Computed values

orthorhombic CaCl2 in Pnnm | PET-OMat-S+D3(BJ) (machine-learned potential) | average volume per atom 28.0 Å3/atom; vs lab value: volume = 28.09 Å³/atom (diffraction)
Zr₂Si₃C₅ in R3m, #160 | r²SCAN (remark: doubtful: it includes the strain energy of another functional's geometry) | heat of formation -0.13 eV per atom
VTa₂NbC₄ in Pmm2, #25, uniaxially strained by -1.5% along [100] | GGA-PBEsol | calculated electronic band gap 0.00 eV
cubic GaSb, uniaxially strained by +3% along [110] | MACE-MPA-0 (machine-learned potential) | average volume per atom 30.2 Å3/atom